Measurements on Nb2O5 (C2/c) find a volume of 11.91 Å³/atom (diffraction). LDA predicts that Nb2O5 (niobia) (space group I4/mmm) has an average volume per atom of 18.5 Å3/atom.
PBE predicts that Ca2Mn2N (space group P4/mmm) (remark: doubtful: differences from other cells or methods may come from unequal k-meshes, smearings or other settings) has a maximum local spin moment of 3.243 Bohr magnetons.
PBEsol predicts that Hf2TiO6 (space group P-3m1) (external pressure of 15 GPa) has a calculated Eg of 1.97 eV.
PET-OMAD-S (machine-learned potential) gives Co3NiSi8 (space group C2/m) (ε_[010] = +0.5%, uniaxial) an average volume per atom of 12.6 Å3/atom.
MACE-MPA-0 (machine-learned potential) gives Ti3Nb3Al2C4 (space group P-3m1) (ε_biax = +2% in the (0001) plane) an E(ε) − E(0) of 13.22 meV atom⁻¹ and a mean in-plane normal stress in the tension-positive convention of 7.753 GPa.
PBE gives tetragonal lead titanium oxide (ε_biax = -0.8% in the (001) plane) (remark: doubtful: it relaxed to a cell whose proportions differ from the given one's by over 8%) an E(ε) − E(0) of 0.931 meV atom⁻¹ and a mean in-plane normal stress in the tension-positive convention of -1.332 GPa.
MACE-MPA-0+D3(BJ) (machine-learned potential) gives Lu2InGaO6 (space group P-6m2) a C44 of 84.49 GPa, a Voigt-Reuss-Hill Poisson ratio ν_VRH of 0.322, an aggregate compressional wave velocity VP of 5.556 km/s, an isotropic aggregate VS of 2.849 km/s and a θD from the mean sound velocity of 405.7 K.
PBEsol predicts that LiCuCl2 (space group P4/mmm) has a conduction-band effective mass of 0.29 m0.
PET-MAD-S 1.6 (machine-learned potential) gives Sc3AlB2N6 (space group Cm) an E_f of -1.27 eV atom⁻¹.
Measurements on TiO2 (anatase, I41/amd) find a hole mass of 0.8 m_e. LDA (VWN) gives fluorite titania (space group Fm-3m) a directional harmonic mean hole mass ⟨1/mh*⟩⁻¹ of 0.575 m0.
PBEsol predicts that zinc-blende CdTe (space group F-43m) (-1% biaxial strain in the (110) plane) has a wavenumber of the lowest-lying optical phonon at the Brillouin zone centre (negative if imaginary) of 144.6 1/cm.
PET-OMat-S (machine-learned potential) gives Nb2CrSi6 (space group C222) an E_f of -0.42 eV atom⁻¹.
LDA gives BiAsSe2Te (space group R3m) an average volume per atom of 25.7 Å3/atom.
HSE06 gives a two-dimensional (2D) nanosheet of CdBi2Te4 (with the lattice vectors of MnBi2Te4) an IP of 5.47 eV.
MACE-MPA-0 (machine-learned potential) gives InGaAsSb (space group R3m) (+3% equibiaxial strain in (10-10), other strain components zero) an E(ε) − E(0) of 16.96 meV atom⁻¹ and a mean in-plane normal stress in the tension-positive convention of 2.844 GPa.
r2SCAN gives ZrP (zirconium monophosphide) (space group Fm-3m) (external pressure of 2.5 GPa) (remark: without LO-TO splitting) a highest-frequency Γ mode without LO–TO splitting of 324 1/cm.
CHGNet 0.3.0 (machine-learned potential) gives TaSbO5 (space group Cmcm) an arithmetic mean of the Voigt and Reuss shear moduli of 52.03 GPa, an E_VRH of 142.0 GPa, a Voigt-Reuss-Hill Poisson ratio ν_VRH of 0.364, an aggregate compressional wave velocity VP of 6.175 km/s, an isotropic aggregate VS of 2.851 km/s and a θD from the mean sound velocity of 395.0 K.
PBE+U gives CoTeO2F2 (space group C2/c) an E_f of -1.92 eV atom⁻¹.
PBEsol predicts that vanadium dioxide(R) (ε_biax = -2% in the (001) plane) has an out-of-plane strain ε⊥ for the (001) orientation of 1.581 %.
WC gives In3GaTe2Se2 (space group F222) an E_f of -0.32 eV atom⁻¹.
PBE gives Ti6ZnSn (space group P-6m2) (ε_biax = +0.5% in the (11-20) plane) a calculated Eg of 0.00 eV.
PBEsol predicts that Hf2W (space group Cmmm) ([010] axis strained by +2.4%, remaining dimensions unchanged) has a mean nearest-neighbour distance of 2.820 Å, a shortest W–X distance (X in the first shell) of 2.642 Å and a distance from tungsten to the furthest atom in its first coordination sphere of 2.642 Å.
In experiments on SrRuO3 (Pnma), a = 5.532, b = 7.849, c = 5.572 Å (synchrotron powder X-ray diffraction, on the paper's own axes) and the density is 6.484 g/cm³ (orthorhombic). PBEsol predicts that orthorhombic SRO has an a-axis length of 5.515 Å, a b lattice parameter of 7.821 Å, a c-axis length of 5.534 Å, a ρ of 6.586 g/cm^3, a mean nearest-neighbour distance of 2.080 Å and a shortest Ru–X distance (X in the first shell) of 1.982 Å.
PET-OMat-S (machine-learned potential) gives MnFeAlAs (space group P21) (remark: without LO-TO splitting) a highest-frequency Γ mode without LO–TO splitting of 378 1/cm.
PBE predicts that WRuO4 (space group Cmmm) (ε_biax = -1.2% in the (001) plane) has an average volume per atom of 11.0 Å3/atom.
PBEsol gives Ta2VN3 (space group Immm) a total magnetic moment per atom of 0.14 μB per atom.
PBE+U predicts that MgCuNiF6 (space group P-31c) has an E_f of -2.61 eV atom⁻¹.
PBEsol predicts that HgMg3S2Se2 (space group P3m1) (ε_biax = -2% in the (11-20) plane) has an E(ε) − E(0) of 4.299 meV atom⁻¹ and a mean in-plane normal stress in the tension-positive convention of -1.303 GPa.
PBE gives K5RbS6 (space group Amm2) (-4.5% biaxial strain in the (100) plane, other dimensions held) an E(ε) − E(0) of 20.34 meV atom⁻¹ and a mean in-plane normal stress in the tension-positive convention of -2.477 GPa.
SevenNet-0 (machine-learned potential) gives Ba2CuTeO6 (space group I4/m) (on the lattice of Sr2CuTeO6) a bulk modulus K of 140 GPa.
LDA predicts that ZrNiGe2Si2 (space group F222) (remark: doubtful: it includes the strain energy of another functional's geometry) has an E_f of -0.16 eV atom⁻¹.
Experiment gives Cu2S (P21/c) a density of 5.8 g/cm³ (given as specific gravity). PBEsol predicts that Cu2S (cuprous sulfide) (space group R-3m) has an a-axis length of 6.973 Å, a c-axis length of 8.350 Å, a ρ of 4.510 g/cm^3 and a mean nearest-neighbour distance of 2.179 Å.